Mg2SiGeO6 (#12)
functional: HSE06
ρ: 4.755 g/cc
average nearest-neighbour interatomic distance: 1.866 angstrom
unit cell dimension a: 9.209 angstrom
b: 2.742 angstrom
c-axis lattice parameter: 6.787 angstrom
conventional-cell β: 91.52 deg

BaLaPt4 (F-43m)
functional: optPBE-vdW
formation energy from the elements: -1.0 eV per atom

rock-salt RbF (Fm-3m), -1% uniaxial strain along [001]
functional: PET-OMAD-S+D3(BJ) (machine-learned potential)
cell volume per atom: 21 Å3/atom
experiment: unstrained RbF (Fm-3m): volume = 22.43 Å³/atom (diffraction)

BaLa2Co (#166)
functional: PET-OMat-S (machine-learned potential)
remark: without LO-TO splitting
highest optical phonon frequency at Γ: 147 cm⁻¹